[r2SCAN] Sc2V2O7 in Fd-3m: atomic volume = 10 A^3/atom
[r2SCAN+rVV10] TaSbN₂ in R3̄m, rhombohedral: atomic volume = 15 A^3/atom
[r2SCAN] Ba₂LaIn₄B₄N₄ in R3m, rhombohedral: atomic volume = 21 A^3/atom
[r2SCAN] K₆Pt₂Au(HSO₃)(SO₃)₃Cl₄ in P1, triclinic: atomic volume = 19 A^3/atom
[r2SCAN+rVV10] Bi₃SbS₆ in Cm, monoclinic: atomic volume = 27 A^3/atom
[r2SCAN] RbBaSbO₄ in Pnma, orthorhombic: atomic volume = 19 A^3/atom
[r2SCAN] Li₂WO₄·H₂O in Pna2₁, orthorhombic: atomic volume = 13 A^3/atom
[HSEsol] Mg₂CdSe₃ in Cc, monoclinic: atomic volume = 27 A^3/atom
[r2SCAN] Ta₂V₃Si in P6₃/mmc, hexagonal: atomic volume = 15 A^3/atom
[r2SCAN] YCo in P6₃/mmc, hexagonal: atomic volume = 23 A^3/atom
[r2SCAN] Ir₂B in Pnnm, orthorhombic: atomic volume = 12 A^3/atom
[r2SCAN+rVV10] Rb₄MgCl₆ in R3̄c, rhombohedral: atomic volume = 30 A^3/atom
[r2SCANh] Ti₄Sn₁₄IrAsO₄₀ in P1̄, triclinic: atomic volume = 11 A^3/atom
[r2SCANh] CuGa15As15At in Cm: atomic volume = 23 A^3/atom
[r2SCAN] RhCuAl₂ in P4/mmm, tetragonal: atomic volume = 13 A^3/atom
[r2SCAN+rVV10] Ag₁₂Ti₅SnS₁₈ in P3, trigonal: atomic volume = 20 A^3/atom
[r2SCAN+U] Cs₄Fe₅Ge₄Si₃O₂₄ in P1̄, triclinic: atomic volume = 17 A^3/atom
[r2SCAN+U] Cu2NiO4 in C2/c: atomic volume = 10 A^3/atom
[r2SCAN+U] Rb₈MnW₃O₁₆ in Pm, monoclinic: atomic volume = 20 A^3/atom
[r2SCAN+rVV10] HfGe₂F₈ in C2/m, monoclinic: atomic volume = 15 A^3/atom
[r2SCAN] Cs₂B₃C₁₃ in Cmmm, orthorhombic: atomic volume = 15 A^3/atom
[r2SCAN] Hf₂TaGe₂ in P4/mbm, tetragonal: atomic volume = 18 A^3/atom
[r2SCAN] Ge12Si12O47Te in P1: atomic volume = 14 A^3/atom
[r2SCAN+rVV10] KS₆ in C2, monoclinic: atomic volume = 27 A^3/atom
[revTPSS] Mo₂N in P4/nmm, tetragonal: atomic volume = 12 A^3/atom [measured: Mo2N (I41/amd): volume 11.76 Å³/atom (diffraction)]
[r2SCAN] FeNiB₂ in Amm2, orthorhombic: atomic volume = 8 A^3/atom
[r2SCAN+U] KMnSiO₂F₄ in P1̄, triclinic: atomic volume = 16 A^3/atom
[r2SCAN] Pa₃Ge in Pm3̄m, cubic: atomic volume = 22 A^3/atom
[r2SCAN+rVV10] FeZrTe in F-43m: atomic volume = 18 A^3/atom
[r2SCAN] Y₂SnSb in R3̄m, rhombohedral: atomic volume = 30 A^3/atom
[r2SCAN] Ta₂MnCo₅B₂ in P4/mbm, tetragonal: atomic volume = 11 A^3/atom
[r2SCAN+rVV10] KBiTeS in P2₁/c, monoclinic: atomic volume = 32 A^3/atom